At the r²SCAN level, Pd3Ag in No. 65 shows a length of lattice vector a of 5.549 Å, a unit-cell edge length b of 8.047 Å, a c-axis length of 2.765 Å, a density ρ of 11.49 g/cm3 and a mean NN distance of 2.765 Å.
According to r²SCAN, K2NiF4-type Ca2SiO4 in I4/mmm (+1.6% uniaxial strain along [110]) has a length of lattice vector a of 3.595 Å, a c-axis length of 11.57 Å, a density ρ of 3.824 g/cm3, a mean NN distance of 1.942 Å, a shortest O–X distance (X in the first shell) of 1.796 Å and a largest O–ligand distance in the first coordination shell of 1.798 Å. In experiments on unstrained Ca2SiO4 (phase not stated), the density is 2.97 g/cm³ (293 K, approximate). In experiments on unstrained Ca2SiO4 (α_HP, I4/mmm), a = 3.564, c = 11.66 Å.
At the r²SCAN level, MgZnHfTiN4 in No. 10 (+2.4% biaxial strain parallel to (001)) shows a length of lattice vector a of 5.439 Å, a unit-cell edge length b of 3.186 Å, a c-axis length of 5.353 Å, a density ρ of 7.097 g/cm3, a mean NN distance of 2.164 Å and a shortest Hf–X distance (X in the first shell) of 2.186 Å.
At the r²SCAN level, Be2SSe in P-4m2 shows a length of lattice vector a of 3.551 Å, a c-axis length of 5.018 Å, a density ρ of 3.388 g/cm3, a mean NN distance of 2.155 Å, a shortest Se–X distance (X in the first shell) of 2.213 Å and a largest Se–ligand distance in the first coordination shell of 2.213 Å.
At the PBEsol level, Pb6STe5 in No. 12 shows a length of lattice vector a of 23.31 Å, a unit-cell edge length b of 4.493 Å, a c-axis length of 7.779 Å, a density ρ of 8.273 g/cm3, a mean NN distance of 3.124 Å and an interaxial angle β in the conventional cell of 109.5 °.
According to r2SCAN+D3(BJ), HfTiS4 in No. 164 has a length of lattice vector a of 3.523 Å, a c-axis length of 11.53 Å, a density ρ of 4.749 g/cm3, a mean NN distance of 2.479 Å, a shortest Hf–X distance (X in the first shell) of 2.513 Å and a largest Hf–ligand distance in the first coordination shell of 2.513 Å.
According to PBEsol, LiBaP in Cmcm has a length of lattice vector a of 4.476 Å, a unit-cell edge length b of 7.749 Å, a c-axis length of 8.537 Å, a density ρ of 3.931 g/cm3, a mean NN distance of 2.839 Å and an average distance d_avg from Ba to the 12 nearest atoms of 3.351 Å.
According to r²SCAN, Na2SrSnI6 in No. 146 has a length of lattice vector a of 8.074 Å, a c-axis length of 22.07 Å, a density ρ of 4.054 g/cm3 and a mean NN distance of 3.189 Å.
According to r2SCAN+D3(BJ), gamma-InSe has a length of lattice vector a of 4.023 Å, a c-axis length of 25.31 Å, a density ρ of 5.444 g/cm3 and a mean NN distance of 2.643 Å. In the lab, it shows a = 4.002, c = 24.961 Å (gamma polytype, rhombohedral, X-ray diffraction) and a density of 5.59 g/cm³ (rhombohedral).
At the r²SCAN level, Ta5Mo in No. 10 shows a length of lattice vector a of 2.862 Å, a unit-cell edge length b of 4.600 Å, a c-axis length of 8.018 Å, a density ρ of 15.74 g/cm3, a mean NN distance of 2.797 Å and an average distance d_avg from Mo to the 8 nearest atoms of 2.807 Å.
At the HSE06 level, SrCu2Te2 in I4/mmm shows a length of lattice vector a of 4.177 Å, a c-axis length of 14.18 Å, a density ρ of 6.307 g/cm3, a mean NN distance of 2.842 Å, a shortest Cu–X distance (X in the first shell) of 2.678 Å and a largest Cu–ligand distance in the first coordination shell of 2.954 Å.
According to r²SCAN, SrCaHf2N4 in No. 99 (-0.8% biaxial strain parallel to (001)) has a length of lattice vector a of 3.953 Å, a c-axis length of 8.214 Å, a density ρ of 6.994 g/cm3, a mean NN distance of 2.137 Å, a shortest Hf–X distance (X in the first shell) of 1.996 Å and a largest Hf–ligand distance in the first coordination shell of 2.136 Å.
According to r²SCAN, NbRuNiCu in No. 2 has a length of lattice vector a of 3.516 Å, a unit-cell edge length b of 3.769 Å, a c-axis length of 3.986 Å, a density ρ of 9.944 g/cm3, a mean NN distance of 2.577 Å and an average distance d_avg from Nb to the 12 nearest atoms of 2.659 Å.
According to r²SCAN, Ba2Rh2Si3Ge3 in No. 5 has a length of lattice vector a of 6.255 Å, a unit-cell edge length b of 10.38 Å, a c-axis length of 6.265 Å, a density ρ of 6.393 g/cm3, a mean NN distance of 2.632 Å and an interaxial angle β in the conventional cell of 91.00 °.
According to HSE06+D3, CH4 in No. 217 (external pressure of 2 GPa) (remark: doubtful: two programs disagree under rVV10) has a length of lattice vector a of 4.186 Å and a volumetric strain of -21.96 %.
At the HSE06 level, FrRuF6 in R-3m shows a length of lattice vector a of 8.235 Å, a c-axis length of 8.343 Å, a density ρ of 4.454 g/cm3 and a mean NN distance of 2.031 Å.
According to r²SCAN, SnGe in No. 164 (external pressure of 4 GPa) has a length of lattice vector a of 4.200 Å, a c-axis length of 7.094 Å, a density ρ of 5.865 g/cm3, a mean NN distance of 2.563 Å, a shortest Sn–X distance (X in the first shell) of 2.602 Å and a largest Sn–ligand distance in the first coordination shell of 2.701 Å.
According to r²SCAN, CsKLi2ZrSe4 in No. 3 (uniaxial strain ε = -1% along [100]) has a length of lattice vector a of 6.275 Å, a unit-cell edge length b of 6.316 Å, a c-axis length of 7.543 Å, a density ρ of 3.546 g/cm3, a mean NN distance of 2.791 Å and a shortest K–X distance (X in the first shell) of 3.540 Å.
At the rVV10 level, BrF3 in No. 36 shows a length of lattice vector a of 5.365 Å, a unit-cell edge length b of 7.680 Å, a c-axis length of 6.129 Å, a density ρ of 3.601 g/cm3 and a mean NN distance of 1.893 Å. Measurements on it find a = 5.315, b = 7.305, c = 6.624 Å (diffraction, on the paper's own axes).
According to r²SCAN, Sc4AsSb2Bi in No. 10 has a length of lattice vector a of 7.113 Å, a unit-cell edge length b of 4.100 Å, a c-axis length of 7.145 Å, a density ρ of 5.973 g/cm3, a mean NN distance of 2.864 Å and an interaxial angle β in the conventional cell of 109.3 °.
According to PBEsol, TiPtAg in No. 107 has a length of lattice vector a of 3.321 Å, a c-axis length of 8.593 Å, a density ρ of 12.30 g/cm3 and a mean NN distance of 2.677 Å.
According to PBEsol, GdCuOSe in No. 129 has a length of lattice vector a of 3.876 Å, a c-axis length of 8.568 Å, a density ρ of 8.146 g/cm3, a mean NN distance of 2.366 Å, a shortest Se–X distance (X in the first shell) of 2.476 Å and a largest Se–ligand distance in the first coordination shell of 2.476 Å. Experimentally, it has a = 3.919, c = 8.723 Å (powder X-ray diffraction).
At the r²SCAN level, BaSr3Mg2As4 in No. 8 shows a length of lattice vector a of 16.71 Å, a unit-cell edge length b of 4.467 Å, a c-axis length of 8.010 Å, a density ρ of 4.157 g/cm3, a mean NN distance of 2.869 Å and an interaxial angle β in the conventional cell of 90.72 °.
According to HSE06, Sr2CuInO3S in No. 129 has a length of lattice vector a of 4.092 Å, a c-axis length of 15.55 Å, a density ρ of 5.532 g/cm3, a mean NN distance of 2.265 Å, a shortest In–X distance (X in the first shell) of 2.080 Å and a largest In–ligand distance in the first coordination shell of 2.083 Å. Experimentally, it has a = 4.092 Å (powder XRD).
At the r²SCAN level, Ta2NbAsP2 in No. 38 shows a length of lattice vector a of 3.356 Å, a unit-cell edge length b of 10.08 Å, a c-axis length of 5.813 Å, a density ρ of 9.993 g/cm3, a mean NN distance of 2.552 Å and a shortest P–X distance (X in the first shell) of 2.538 Å.
At the HSE06 level, KZrO3 in No. 12 (remark: doubtful: two programs disagree under PBEsol) shows a length of lattice vector a of 11.14 Å.
According to r²SCAN, ThOsH6 in No. 166 has a length of lattice vector a of 4.545 Å, a c-axis length of 11.63 Å, a density ρ of 10.25 g/cm3 and a mean NN distance of 1.785 Å.
At the r²SCAN level, Li4CuNBrCl in No. 44 (-0.5% biaxial strain parallel to (010)) shows a length of lattice vector a of 3.630 Å, a unit-cell edge length b of 6.139 Å, a c-axis length of 11.69 Å, a density ρ of 2.814 g/cm3, a mean NN distance of 2.092 Å and a shortest Li–X distance (X in the first shell) of 1.974 Å.
At the r²SCAN level, TiTaGaC in No. 164 (+1.5% biaxial strain parallel to (0001)) shows a length of lattice vector a of 3.132 Å, a c-axis length of 13.34 Å, a density ρ of 9.096 g/cm3, a mean NN distance of 2.317 Å, a shortest Ta–X distance (X in the first shell) of 2.180 Å and a largest Ta–ligand distance in the first coordination shell of 2.180 Å.
At the r²SCAN level, BeGeN2 in No. 122 shows a length of lattice vector a of 4.182 Å, a c-axis length of 8.439 Å, a density ρ of 4.934 g/cm3 and a mean NN distance of 1.796 Å.
At the r²SCAN level, InGa5Sb6 in No. 146 shows a length of lattice vector a of 7.569 Å, a c-axis length of 21.63 Å, a density ρ of 5.543 g/cm3, a mean NN distance of 2.667 Å, a shortest In–X distance (X in the first shell) of 2.801 Å and a largest In–ligand distance in the first coordination shell of 2.805 Å.
According to r²SCAN, CdZn4S4Te in No. 160 has a length of lattice vector a of 3.977 Å, a c-axis length of 49.08 Å, a density ρ of 4.666 g/cm3 and a mean NN distance of 2.382 Å.